r²SCAN-L gives Hf2Mo2CN3 (P4/mmm) a formation energy of -0.96 eV/atom.

MS1 predicts that InGaS2 (Cm) has an electron effective mass of 0.30 m_e.

GGA-PBEsol gives La3FeIn (P4mm) a volume of 27.9 Å³/atom.

GGA-PBEsol predicts that Ca2PtN2 (I4/mmm) has a bulk modulus of 95 GPa.

r²SCAN+SOC gives Ce2NBi (P4/nmm) a magnetic moment of 0.46 μB/atom.

AM05 predicts that Sn2Ge4SiC (Fmm2) (+1.6% uniaxial strain along [001]) has a theoretical band gap of 0.00 eV.

GGA-PBEsol predicts that FrAuSe (Cmcm) has a hole mass (harmonic mean over directions) of 0.251 m_e, a shear modulus (Hill average) of 4.43 GPa, a Young's modulus (Hill average) of 12.04 GPa, a Poisson's ratio (Hill average) of 0.358 and a longitudinal speed of sound in a polycrystal of 1.705 km/s.

r²SCAN predicts that RhAsSe (Pca21) (remark: doubtful) has a hole mass (harmonic mean over directions) of 0.395 m_e.

HSE gives CuZr2 (C2/m) (at 7.5 GPa) a volume of 18.4 Å³/atom. Experimentally, CuZr2 (I4/mmm) at ambient pressure has a volume of 19.33 Å³/atom (diffraction).

GGA-PBEsol predicts that MnPd2In (Fm-3m) (-1.5% biaxial strain in the (001) plane) has a density of states within about 0.2 eV of the Fermi level of 0.488 states/eV per atom, a mean Fermi velocity of 6.765 10⁵ m/s, a spin polarisation near the Fermi level of -23.66 %, a largest spin moment on one atom of 3.959 μB, an energy relative to the unstrained cell of 0.576 meV/atom and a mean in-plane stress, positive in tension of -0.139 GPa. Experiment gives unstrained MnPd2In (Fm-3m) an ordered moment of 4.3 μB (for Mn, by neutron diffraction).

r²SCAN gives ZrSi2C3 (Imm2) (-3% uniaxial strain along [010]) a volume of 12.0 Å³/atom.

r²SCAN+D3(BJ) gives ZrPtS4 (C2/m) a highest zone-centre vibration of the computed cell of 355.9 cm⁻¹.